Bi$_3$SbI$_4$ [Cm, No. 8] / r2SCAN+rVV10 / formation energy -0.32 eV per atom
SrCm$_2$HfO$_6$ [P2$_1$, No. 4] / DFT (r2SCAN) / formation energy -3.52 eV per atom
Co$_4$Cu$_3$KO$_{12}$ [Im$\bar{3}$, No. 204] / DFT (r2SCAN) / formation energy -1.01 eV per atom
KSbO3 [R-3] / hybrid DFT (HSE06) / formation energy -1.62 eV per atom
LiPd2F5 [Cc] / DFT (r2SCAN) / formation energy -1.82 eV per atom
Si$_2$H$_6$O$_2$ [Cc, No. 9] / r2SCAN+D4 / formation energy -0.79 eV per atom
ordered ReTe$_{0.5}$Se$_{1.5}$ [P$\bar{1}$, No. 2] / optB86b-vdW / formation energy -0.27 eV per atom
CuRbO [Cmcm, No. 63] / DFT (r2SCAN) / formation energy -1.05 eV per atom
TlScZrS6 [C2/m] / r2SCAN+rVV10 / formation energy -1.32 eV per atom
Al$_2$SiO$_5$ [Cc, No. 9] / r2SCAN0 / formation energy -3.28 eV per atom; vs expt.: Al2SiO5 (Pnma): formation enthalpy -2590 kJ/mol, or -3.35 eV/atom (298.15 K, solution calorimetry and heat capacities)
MnCo4Ga [P3m1] / DFT (r2SCAN) / formation energy -0.16 eV per atom
RuP$_3$ [P$\bar{1}$, No. 2] / r2SCAN+rVV10 / formation energy -0.52 eV per atom
ordered Na$_{0.5}$Li$_{0.5}$F [Pna2$_1$, No. 33] / DFT (r2SCAN) / formation energy -3.02 eV per atom
high-pressure hexagonal Li$_2$CO$_3$ / r2SCAN0 / formation energy -2.01 eV per atom; vs expt.: Li2CO3 (C2/c): formation enthalpy -1200 kJ/mol (thermochemical compilation)
Mo$_2$K$_3$Cl$_9$ [R3, No. 146] / DFT (r2SCAN) / formation energy -1.69 eV per atom
vulcanite (CuTe) [Pmmn] / DFT (PBEsol) / formation energy -0.05 eV per atom; vs expt.: formation enthalpy -6 kcal/mol (298 K)